{"compound": "Ga2CO", "space_group": "P3m1, #156", "method": "SevenNet-l3i5 (machine-learned potential)", "volume [Å³ per atom]": 13}
{"compound": "Ga4AlSbAs4", "space_group": "Cm, #8", "method": "PBE", "volume [Å³ per atom]": 25}
{"compound": "IrPtGe2", "space_group": "Pmn2_1, #31", "method": "r2SCAN", "volume [Å³ per atom]": 16}
{"compound": "cubic diamond (C)", "method": "LDA", "volume [Å³ per atom]": 6, "lab value": "volume 5.67 Å³/atom (323 K, diffraction)"}
{"compound": "CdHg3SeSTe2", "space_group": "Cm", "method": "MACE-MPA-0 (machine-learned potential)", "volume [Å³ per atom]": 33}
{"compound": "GeS", "space_group": "R3m, #160", "method": "PBE", "volume [Å³ per atom]": 21, "lab value": "GeS (Pnma): volume 20.48 Å³/atom (diffraction)"}
{"compound": "NiZnSn8", "space_group": "C222, #21", "method": "PBE", "volume [Å³ per atom]": 25}
{"compound": "zinc blende GaSb", "space_group": "F-43m, #216", "method": "PBEsol+D3(BJ)", "volume [Å³ per atom]": 28}
{"compound": "LiFeO2", "space_group": "I4_1/amd, #141", "method": "CHGNet 0.3.0 (machine-learned potential)", "volume [Å³ per atom]": 9}
{"compound": "Mg3ZnSe2S2", "space_group": "Cm", "method": "PBEsol", "volume [Å³ per atom]": 23}
{"compound": "Ag6LiInS4", "space_group": "I222, #23", "method": "PET-OMat-S (machine-learned potential)", "remark": "doubtful: it relaxed to a cell whose proportions differ from the given one's by over 8%", "volume [Å³ per atom]": 25}
{"compound": "rutile RuO2", "method": "MACE-MPA-0 (machine-learned potential)", "volume [Å³ per atom]": 11, "lab value": "volume 10.45 Å³/atom (diffraction)"}
{"compound": "Ti2VCN2", "space_group": "P-3m1", "method": "PBE", "remark": "doubtful", "volume [Å³ per atom]": 9}
{"compound": "SnSSe", "space_group": "P2_1/m, #11", "method": "PBE+D3", "volume [Å³ per atom]": 25}
{"compound": "ordered In0.8Al0.2Sb", "space_group": "Cm, #8", "method": "r2SCAN", "volume [Å³ per atom]": 34}
{"compound": "MgTaNbO6", "space_group": "P-42_1m, #113", "method": "PET-OMat-S (machine-learned potential)", "volume [Å³ per atom]": 12}